DFT results

Q: What does r²SCAN+D3(BJ) give for Ba2SH2 (P-3m1) (at 3 GPa) (remark: without LO-TO splitting)?
A: The highest-frequency Γ mode without LO–TO splitting is 826 1/cm.

Task: estimate the HISS result for epsilon-SnAg3 (Pmmn) (-0.75% uniaxial strain along [010]).
Answer: theoretical VBM–CBM gap 0.0 eV
Experimentally, unstrained SnAg3 (Pmmn) has a band gap of 0 eV (a metal, no gap).

Task: estimate the LDA (VWN) result for Cd2MgSe3 (P3m1).
Answer: theoretical VBM–CBM gap 0.7 eV

Task: estimate the MS1 result for Ni3Ta (Pm-3n).
Answer: V/N 12 A^3/atom
When Ni3Ta (Pmmn) is measured, the volume is 12.34 Å³/atom (diffraction).

Task: estimate the MACE-MPA-0 (machine-learned potential) result for Al3InP3N (P3m1).
Answer: frequency of the lowest Γ-point optical mode (negative values denote imaginary frequencies) 65.40 1/cm

Q: What does mBEEF give for Hf3MoSi2 (Cmmm) (remark: doubtful: it includes the strain energy of another functional's geometry)?
A: The formation energy is -0.4 eV/atom.

Task: estimate the G0W0+BSE result for MgO (Fm-3m) (-0.8% uniaxial strain along [110]).
Answer: index of refraction n at a wavelength of 589 nm accounting for electron-hole attraction 1.770
Experiment gives unstrained MgO (periclase, Fm-3m) a refractive index of 1.73 (single crystal, visible).

Task: estimate the r²SCAN+D3(BJ)+SOC result for In6NP4As (R3).
Answer: formation energy -0.3 eV/atom

Q: What does GGA-PBEsol give for Fe2ErSi2 (I4/mmm)?
A: The lattice parameter a is 3.881 angstrom, the unit cell dimension c is 9.563 angstrom, the ρ_calc is 7.726 g/cc, the mean nearest-neighbour distance is 2.400 angstrom, the shortest Fe–neighbor distance in the first coordination shell is 2.244 angstrom and the longest Fe bond length in the first coordination shell is 2.244 angstrom.
Experiment gives it a = 3.889, c = 9.899 Å (ThCr2Si2 type).

Task: estimate the r²SCAN result for AgCs3F4 (Immm).
Answer: effective mass of electrons 0.65 m_0

Task: estimate the PET-OMAD-S (machine-learned potential) result for AlRuY (P-6m2) (remark: without LO-TO splitting).
Answer: highest-frequency Γ mode without LO–TO splitting 342 1/cm

Q: What does r²SCAN+D3(BJ) give for Hf2TiS5Se (Cm)?
A: The shortest Se–neighbor distance in the first coordination shell is 2.580 angstrom and the longest Se bond length in the first coordination shell is 2.646 angstrom.

Q: What does r²SCAN give for Zn3Cd4S6Se (R3m) (at 4 GPa)?
A: The frequency of the lowest Γ-point optical mode (negative values denote imaginary frequencies) is 20.65 1/cm.

Task: estimate the PBEsol+U result for anhydrous copper nitroprusside (CuFeC5N6O) (-2.4% biaxial strain in the (001) plane).
Answer: net spin moment 0.1 μB per atom

Task: estimate the PET-OMat-S (machine-learned potential) result for β-Si3N4 (-2% uniaxial strain along [0001]).
Answer: strain energy 6.452 meV atom⁻¹ and uniaxial stress (+ tensile, − compressive) -9.893 GPa

Q: What does WC give for MoTa2N3 (R32) (-1% uniaxial strain along [0001])?
A: The density of electronic states g(E) within roughly 0.2 eV on either side of the Fermi level is 0.386 states/eV per atom.

Q: What does DD-r²SCANH give for K2RbTeH (P4/mmm)?
A: The theoretical smallest valence-to-conduction band gap at the same k-point is 4.688 eV.

Task: estimate the GGA-PBEsol result for TiCu4Se4 (I-42m) (on the lattice of Cu4TiS4).
Answer: theoretical VBM–CBM gap 1.1 eV
Experiment gives TiCu4Se4 (cubic, sulvanite-related 2x2x2 superstructure, F-43c) a band gap of 1.15 eV (film, spectroscopic ellipsometry).

Task: estimate the PET-OMat-S (machine-learned potential) result for GaMoNbSc (P4mm) (+1% biaxial strain in the (110) plane).
Answer: V/N 18 A^3/atom

Q: What does LDA give for CuAu (Pmma)?
A: The V/N is 14 A^3/atom.
Experiment gives CuAu (P4/mmm) a volume of 14.39 Å³/atom (diffraction).

Q: What does GGA-PBEsol give for ordered Al1.5Ga0.5NAs (Amm2)?
A: The density of electronic states g(E) within roughly 0.4 eV on either side of the Fermi level is 0.183 states/eV per atom.

Task: estimate the HSE06+D3 result for H (I4/mmm) (at 2 GPa).
Answer: frequency of the lowest Γ-point optical mode (negative values denote imaginary frequencies) 264.0 1/cm

Q: What does GGA-PBEsol give for MgCaGe (P63/mmc)?
A: The V/N is 23 A^3/atom.

Q: What does r²SCAN+rVV10 give for MgZn4Se5 (I-4m2)?
A: The V/N is 23 A^3/atom.

Task: estimate the HSE12 result for Pb2Na2S3 (C2/m) (+0.75% uniaxial strain along [001]).
Answer: theoretical VBM–CBM gap 2.1 eV

Q: What does r²SCAN give for TlNaTe2 (R-3m)?
A: The ρ_calc is 6.325 g/cc, the mean nearest-neighbour distance is 3.129 angstrom, the lattice parameter a is 4.368 angstrom, the unit cell dimension c is 23.00 angstrom and the average nearest-neighbor distance at the 6-coordinate Te site is 3.169 angstrom.

Q: What does r²SCAN give for CsNa2RhCl6 (R-3) (remark: doubtful)?
A: The effective mass of electrons is 3.72 m_0.

Q: What does r²SCAN give for Ga6ScHf2La3 (Cmmm)?
A: The V/N is 22 A^3/atom.

Task: estimate the GGA-PBEsol result for TaCr2Mn (F-43m).
Answer: formation energy 0.0 eV/atom

Task: estimate the HSE result for MoSi2-type Au2Al (I4/mmm) (-0.5% biaxial strain in the (001) plane).
Answer: theoretical VBM–CBM gap 0.0 eV
In experiments on unstrained Au2Al (phase not stated), the band gap is 0 eV (metallic, no gap).

Q: What does LDA give for zinc-blende BeS (F-43m) (+1.5% biaxial strain in the (110) plane, other dimensions held)?
A: The theoretical smallest valence-to-conduction band gap at the same k-point is 5.178 eV.

Task: estimate the r²SCAN0 result for ZnGaAlSe3Te (P1).
Answer: theoretical smallest valence-to-conduction band gap at the same k-point 3.496 eV